First-principles data

Q: What does HSEsol give for CuYOS (space group R3m)?
A: The calculated energy band gap is 2.13 eV.

Task: estimate the HSE06@PBE result for triclinic Zn4Sn2SiGeN8 (space group P1, triclinic).
Answer: calculated energy band gap 2.56 eV

Task: estimate the rVV10 result for rhombohedral B2NP(11-20) surface (space group R3m, rhombohedral) (5.8 Å film) (remark: doubtful: the cells may differ in a second way, such as a distortion that only some of them made, so their differences needn't come from the stated change).
Answer: calculated energy band gap 1.18 eV

Task: estimate the GGA-PBEsol result for rhombohedral Ca2N (space group R-3m, rhombohedral).
Answer: calculated energy band gap 0.00 eV

Q: What does HSE give for orthorhombic Ga3PAsSb (space group Imm2, orthorhombic)?
A: The calculated energy band gap is 1.13 eV.

Q: What does vdW-DF-cx give for monoclinic FeMoSi2 (space group P21, monoclinic)?
A: The calculated energy band gap is 0.00 eV.

Task: estimate the HSE06@PBE result for tetragonal Li2ClF(110) surface (space group P4/mmm, tetragonal) (7.2 Å film) (remark: doubtful: the cells may differ in a second way, such as a distortion that only some of them made, so their differences needn't come from the stated change).
Answer: calculated energy band gap 7.68 eV

Q: What does RPBE give for tetragonal PtNiSi2 (space group P4mm, tetragonal)?
A: The calculated energy band gap is 0.00 eV.

As measured, P3N5 (amorphous) has an optical gap of 5.1 eV (film, approximate value).
Q: What does r²SCAN give for γ-P3N5(100) surface (5.2 Å film)?
A: The calculated energy band gap is 0.00 eV.

Q: What does r²SCAN give for the (010) surface of NbW (space group Cmmm) (6.7 Å film)?
A: The calculated energy band gap is 0.00 eV.

Q: What does DFT-LDA give for GaAl2As3 (space group P3m1)?
A: The calculated energy band gap is 0.94 eV.

Task: estimate the HSE result for hexagonal GeSb2Te4 (space group R-3m, rhombohedral).
Answer: calculated energy band gap 0.48 eV

Q: What does HSE06+D3(BJ) give for monoclinic Lu4S5O(100) surface (space group C2, monoclinic) (19.6 Å film)?
A: The calculated energy band gap is 3.55 eV.

Task: estimate the HSE03 result for monoclinic Ta3NbP4 (space group C2, monoclinic).
Answer: calculated energy band gap 0.00 eV

Task: estimate the rev-vdW-DF2 result for a sheet of Hf4S5Se3 (space group Cm) (2 layers).
Answer: calculated energy band gap 0.72 eV

Q: What does GGA-PBE give for tetragonal NaSrPbLaTi4O12 (space group P-42m, tetragonal)?
A: The calculated energy band gap is 1.71 eV.

Q: What does DFT-LDA give for rhombohedral InAlO3(11-20) surface (space group R3m, rhombohedral) (9.7 Å film)?
A: The calculated energy band gap is 1.26 eV.

Q: What does PW91 give for the (001) surface of MoCo2B4 (space group Immm) (18.6 Å film)?
A: The calculated energy band gap is 0.00 eV.

Task: estimate the DFT-LDA result for monoclinic Ca2Sn2SiGeO10 (space group C2, monoclinic).
Answer: calculated energy band gap 3.27 eV

Task: estimate the r²SCAN result for a nanosheet of Bi2GaSbS6.
Answer: calculated energy band gap 1.17 eV

Task: estimate the GGA-PBE result for orthorhombic Fe5PtNi4(110) surface (space group Pmmm, orthorhombic) (8.4 Å film).
Answer: calculated energy band gap 0.00 eV

Task: estimate the HSE06+D3(BJ) result for monoclinic SnGeSiN4(010) surface (space group P21/m, monoclinic) (7.8 Å film).
Answer: calculated energy band gap 1.19 eV

Q: What does GGA-PBE give for monoclinic SnGeO4(010) surface (space group P21/c, monoclinic) (7.0 Å film)?
A: The calculated energy band gap is 1.68 eV.

Task: estimate the r²SCAN result for monoclinic AlTaO4 (space group P2/c, monoclinic).
Answer: calculated energy band gap 4.16 eV

Task: estimate the HSE06@PBE result for orthorhombic YAl2N3(110) surface (space group Cmc21, orthorhombic) (5.0 Å film).
Answer: calculated energy band gap 2.68 eV

Q: What does DFT-LDA give for orthorhombic HfWO4(100) surface (space group Pmn21, orthorhombic) (4.5 Å film) (remark: doubtful: the gap is so narrow that the bands may be crossed or inverted)?
A: The calculated energy band gap is 0.06 eV.

Q: What does GGA-PBE give for γ-CsPbI3(010) surface (7.3 Å film)?
A: The calculated energy band gap is 2.75 eV.

Q: What does GGA-PBEsol give for the (10-10) surface of Zr3C2N (space group P6322) (14.6 Å film)?
A: The calculated energy band gap is 0.00 eV.

In the lab, bulk KCl (NaCl type, Fm-3m) shows a band gap of 8.5 eV.
Task: estimate the GGA-PBEsol result for the (110) surface of B2 KCl (space group Pm-3m) (7.9 Å film).
Answer: calculated energy band gap 4.26 eV

When GaSe (P-6m2) is measured, the optical gap is 2.4 eV (film, 2 layers, photoluminescence).
Task: estimate the HSE06@PBE result for a nanosheet of monoclinic GaSe (space group C2/m, monoclinic) (3 layers).
Answer: calculated energy band gap 1.80 eV

Task: estimate the HSE result for the (010) surface of Ge5SSeTe3 (space group Cm) (4.1 Å film).
Answer: calculated energy band gap 1.44 eV

Task: estimate the GGA-PBEsol result for a (11-20)-oriented slab of AlN (about 11 Å thick, with Ga for the outermost Al).
Answer: calculated energy band gap 2.59 eV